Calculated properties

r²SCAN predicts that S2TeZn3 (#119) has a cell volume per atom of 22.3 A^3/atom. HISS+SOC predicts that AgLi5 (#189) has a calculated bandgap energy of 0.00 eV. PBEsol gives AlMgO4Sc (#74) (remark: without LO-TO splitting) a top zone-centre optical mode of 675 1/cm. In experiments on AlMgO4Sc (alloy, R-3m), the highest zone-centre phonon is 840 cm⁻¹ (polarised Raman scattering). EAM (force field) predicts that TaNi (P4/nmm) has a cell volume per atom of 14.2 A^3/atom. HSE06 predicts that RbZnAs (P4/nmm) has a calculated direct gap Eg,dir of 0.674 eV. HSE06 predicts that Pb3SSe2 (#15) has a cell volume per atom of 28.5 A^3/atom. MACE-MPA-0 (machine-learned potential) predicts that ordered ZrSi0.5Ge0.5Te0.5Se0.5 (#25) (remark: doubtful: it relaxed to a cell whose proportions differ from the given one's by over 8%) has a maximum zone-centre phonon frequency ω_max of the modelled cell of 268.6 1/cm and an energy relative to the composition-weighted average of Zr2Si2TeSe and Zr2Ge2TeSe in their P4mm forms of 2.012 meV per atom. PBEsol gives BaOSeZn (#63) a lowest q = 0 optical phonon frequency ν_opt (minus sign if imaginary) of 56.76 1/cm, a ⟨ε∞⟩ of 5.931, a Tr(κL)/3 at room temperature of 1.922 W m⁻¹ K⁻¹, a lattice thermal conductivity (κxx + κyy + κzz)/3 at room temperature with one isotope per element of 1.933 W m⁻¹ K⁻¹ and a directionally averaged long-wavelength refractive index of 2.435. PBEsol+SOC predicts that CMoNbSn (#164) has an electronic DOS in a window of about ±0.2 eV centered on the Fermi energy of 0.576 states/eV per atom. r2SCAN+rVV10+SOC predicts that S2Ta3 (#139) has an electronic DOS in a window of about ±0.4 eV centered on the Fermi energy of 0.504 states/eV per atom. SevenNet-l3i5 (machine-learned potential) gives KNbO3 (P4mm) (+1% uniaxial strain along [001]) a lowest q = 0 optical phonon frequency ν_opt (minus sign if imaginary) of -104.0 1/cm. optB88-vdW gives HfHgTe2 (#166) a cell volume per atom of 36.3 A^3/atom. LDA predicts that Ga2Se2Te (I41md) (+1.5% biaxial strain in the (100) plane) has a cell volume per atom of 28.0 A^3/atom. Experimentally, unstrained Ga2Se2Te (I41md) has a volume of 28.26 Å³/atom (diffraction). PET-OMAD-S (machine-learned potential) gives zinc-blende BP (F-43m) (-1.2% uniaxial strain along [001]) a cell volume per atom of 11.5 A^3/atom. Experiment gives unstrained BP (F-43m) a volume of 11.68 Å³/atom (diffraction). PET-OMAD-S (machine-learned potential) predicts that As2BiGaIn2 (#8) (remark: metallic, and in good metals electrons carry most of the heat; the lattice part leaves out scattering by electrons, so may be too high) has a lowest q = 0 optical phonon frequency ν_opt (minus sign if imaginary) of 34.22 1/cm, a Tr(κL)/3 at room temperature of 3.880 W m⁻¹ K⁻¹ and a lattice thermal conductivity (κxx + κyy + κzz)/3 at room temperature with one isotope per element of 3.885 W m⁻¹ K⁻¹. DD-PBE0 gives ordered Cd0.625Hg0.125Zn0.25S (#156) (on the lattice of Cd5HgZn2Se8) a calculated bandgap energy of 1.54 eV. r²SCAN predicts that Ba2Cl6Sr (#189) (remark: without LO-TO splitting) has a top zone-centre optical mode of 229 1/cm. PBEsol predicts that C5TaTi4 (#87) has an incompressibility of 284 GPa. r²SCAN gives In4AsP3 (Pm-3m) (-1% uniaxial strain along [110]) a cell volume per atom of 21.2 A^3/atom. PBEsol gives GeLu2MgO6 (#146) (+2.4% biaxial strain in the (0001) plane) (remark: without LO-TO splitting) a top zone-centre optical mode of 630 1/cm. HSE06 predicts that ordered In0.5Ga0.5P (#156) has a cell volume per atom of 23.0 A^3/atom. r2SCANh predicts that ZnGeO3 (zinc metagermanate) (#38) has a calculated bandgap energy of 2.90 eV. PBEsol gives BaIn2Se4 (#97) a cell volume per atom of 30.3 A^3/atom. PBEsol gives BaCa2LaAu (P4/mmm) (remark: without LO-TO splitting) a top zone-centre optical mode of 200 1/cm.